BiSbSe2I2 (Pmn21), -0.75% biaxial strain in the (010) plane by PBE+D3(BJ) -> longest distance from Sb to its first shell of neighbours 2.778 Å, strain normal to the (010) plane 0.546 %
zinc-blende AlAs (F-43m, No. 216), -1% biaxial strain in the (111) plane by GW (G0W0 from PBE) -> calculated band gap 1.98 eV [experiment: unstrained AlAs (F-43m): band gap = 2.16 eV (approximate)]
Cd3Se2Te (Cmc21), -2% biaxial strain in the (010) plane by bond-order (force field) -> volume 28.9 Å³ per atom
monoclinic ordered Ge0.125Si0.875C (Pm, No. 6) by DFT-r2SCAN -> density 3.603 g/cm³, mean distance to the nearest neighbour 1.887 Å, lattice constant a 5.361 Å, lattice constant b 3.096 Å, lattice constant c 10.14 Å, β of the conventional cell 90.01 °
trigonal gold indium germanide Au3InGe4 (P-3m1, No. 164) by DFT-PBEsol -> density of states within about 0.4 eV of the Fermi level 0.408 states/eV per atom
rhombohedral bismuth iron aluminum oxide Bi2FeAlO6 (R3, No. 146), +2.25% shear strain between [1-100] and [0001] by DFT-HSE06 -> largest spin moment on one atom 4.192 μB
monoclinic NbAsP (Cm, No. 8) by PW91 -> calculated band gap 0.00 eV
monoclinic iron cobalt platinum boride Fe2CoPtB2 (Cm, No. 8) by DFT-PBEsol -> density 11.16 g/cm³, mean distance to the nearest neighbour 2.115 Å, lattice constant a 7.232 Å, lattice constant b 4.390 Å, lattice constant c 5.105 Å, β of the conventional cell 134.7 °
monoclinic ordered TaAs1.5P0.5 (Cm, No. 8), -1% uniaxial strain along [001] by DFT-PBEsol -> energy relative to the unstrained cell 1.425 meV/atom, uniaxial stress, positive in tension -2.670 GPa
YC3O6H3 (R3m) by DFT-HSE06 -> calculated band gap 5.71 eV
orthorhombic Ca2OF2 (Cmmm, No. 65) by DFT-r2SCAN -> mean electron effective mass 0.63 electron masses
As, nanosheet, +3% uniaxial strain in its plane, at right angles to a shortest lattice vector, other dimensions held by DFT-PBEsol -> mean distance to the nearest neighbour 2.458 Å, height between the outermost atoms 2.391 Å, shortest distance from As to its first shell of neighbours 2.458 Å, longest distance from As to its first shell of neighbours 2.510 Å
NaNbO3 (R3c) by DFT-r2SCAN -> lowest optical phonon at the zone centre (negative if imaginary) 100.7 cm⁻¹
monoclinic ordered Hg0.25Zn0.75S (Pm, No. 6), +3% biaxial strain in the (010) plane by DFT-r2SCAN -> volume 21.8 Å³ per atom
orthorhombic lithium indium sulfide LiInS2 (Pmmm, No. 47) by DFT-PBEsol -> density 3.200 g/cm³, mean distance to the nearest neighbour 2.526 Å, lattice constant a 3.628 Å, lattice constant b 3.888 Å, lattice constant c 6.839 Å, mean distance from the In site to its 4 nearest neighbours 2.510 Å [experiment: LiInS2 (Pna21): density = 3.52 g/cm³ (single crystal, as-grown, yellowish)]
ferroelectric LiNbO3 (R3c), +3% biaxial strain in the (0001) plane by HSE06@PBE -> calculated smallest direct gap 5.395 eV [experiment: unstrained LiNbO3 (R3c): smallest direct gap = 4.0 eV (single crystal, 298 K, direct transition)]
monoclinic In4PO4Cl (C2/m, No. 12) by SevenNet-l3i5 (machine-learned potential) -> bulk modulus 67 GPa
Sc2Ga2YN5 (I-4m2) by DFT-PBEsol -> volume 13.7 Å³ per atom
hexagonal ordered K0.5Li0.5S (P63/mmc, No. 194) by HSE06@PBE -> calculated smallest direct gap 2.932 eV
orthorhombic FeCoPtMn intermetallic (Pmmm, No. 47) by BLYP (remark: not the ground state) -> calculated band gap 0.00 eV
scheelite-type LuVO4 by DFT-PBEsol -> lowest optical phonon at the zone centre (negative if imaginary) 112.5 cm⁻¹, mean electronic relative permittivity 5.359, long-wavelength refractive index (mean over directions) 2.315, birefringence (extraordinary less ordinary index) -0.123
monoclinic Pd3Ni5 intermetallic (P2/m, No. 10), +2.25% shear strain between [100] and [010] by MACE-MPA-0 (machine-learned potential) -> energy relative to the unstrained cell 1.876 meV/atom, shear stress 2.101 GPa
tetragonal barium tin telluride Ba2SnTe4 (I4/mmm, No. 139) by DFT-PBEsol -> volume 39.0 Å³ per atom
cubic barium tantalum titanium oxide Ba2TaTiO6 (Fm-3m, No. 225) by MACE-MPA-0 (machine-learned potential) (remark: without LO-TO splitting) -> highest zone-center phonon frequency 625 cm⁻¹
cubic platinum oxide PtO2 (Fm-3m, No. 225) by DFT-HSE06 -> calculated band gap 0.00 eV [experiment: PtO2 (P-3m1): band gap = 1.8 eV (nanostructure, quoted from Jin et al.)]
ZrMo2O8 (C2/c) by DFT-PBE -> hole mass (harmonic mean over directions) 1.945 m_e
rhombohedral bismuth nickel oxide BiNiO3 (R3c, No. 161), +1.5% biaxial strain in the (11-20) plane by SevenNet-l3i5 (machine-learned potential) -> energy relative to the unstrained cell 2.792 meV/atom, mean in-plane stress, positive in tension 2.328 GPa
bismoclite (BiOCl) by DFT (LDA) -> calculated smallest direct gap 2.909 eV [experiment: smallest direct gap = 3.5 eV (298 K, optical absorption)]
CoAuSn8 (C222) by SevenNet-0 (machine-learned potential) -> volume 24.6 Å³ per atom
PbSrRu2O6 (Fm-3m), at 6 GPa by SCAN (remark: doubtful) -> density of states within about 0.2 eV of the Fermi level 0.205 states/eV per atom, largest spin moment on one atom 1.344 μB
tetragonal CdSiSb2 (P4/mmm, No. 123), on the lattice of ZnSiSb2 by DFT-PBEsol (remark: doubtful) -> mean Fermi velocity 9.799 10⁵ m/s
layered α-LiAlO2, +2.4% biaxial strain in the (0001) plane by DFT-PBEsol -> lattice constant a 2.870 Å, lattice constant c 14.10 Å, density 3.263 g/cm³, mean distance to the nearest neighbour 1.988 Å, shortest distance from O to its first shell of neighbours 1.940 Å, longest distance from O to its first shell of neighbours 2.132 Å [experiment: unstrained LiAlO2 (R-3m): a = 2.799, c = 14.18 Å; unstrained LiAlO2 (α, R-3m): density = 3.41 g/cm³]